1. marcasite-type RuAs2 (space group Pnnm): AM05 cell parameter a 5.421 Å, cell length b 6.157 Å, lattice parameter c 2.957 Å; vs expt.: a = 5.41, b = 6.17 Å (on the paper's own axes)
2. ferrous metasilicate orthopyroxene: PBE+D3 (remark: D3 may have made this false; it relaxed far from the starting structure) cell parameter a 5.347 Å, cell length b 19.136 Å, lattice parameter c 8.939 Å; vs expt.: a = 5.236 Å (293 K, powder X-ray diffraction, on the paper's own axes)
3. TlSe-type thallium indium diselenide: r2SCAN+D3 cell parameter a 8.080 Å, lattice parameter c 6.862 Å; vs expt.: a = 8.084, c = 6.844 Å (TlSe type, 298 K, X-ray powder diffraction)
4. Zn2Te3O8 (space group C2/c): BLYP (remark: it relaxed far from the starting structure) cell parameter a 14.537 Å, cell length b 5.178 Å, lattice parameter c 12.783 Å, lattice angle β 101.30 deg; vs expt.: a = 12.681, b = 5.2, c = 11.786 Å (single crystal, single-crystal X-ray diffraction, on the paper's own axes)
5. Mn3Al2Si3O12 (space group Ia-3d, cubic): rVV10 cell parameter a 11.743 Å; vs expt.: a = 11.63 Å (body-centred cubic)
6. B2 YMg: HSE06+D3 cell parameter a 3.738 Å; vs expt.: a = 3.8 Å (cubic, phase in as-cast multiphase Mg-Ca-Mn-Zr-Y alloy, XRD)
7. Nb2CAs MAX phase: HSE06+D3 cell parameter a 3.267 Å, lattice parameter c 11.744 Å; vs expt.: a = 3.324 Å (powder, X-ray diffraction)
8. lithiophilite (lithium manganese phosphate): LDA cell parameter a 10.209 Å, cell length b 5.969 Å, lattice parameter c 4.651 Å; vs expt.: a = 10.46, b = 6.1, c = 4.744 Å (diffraction, on the paper's own axes)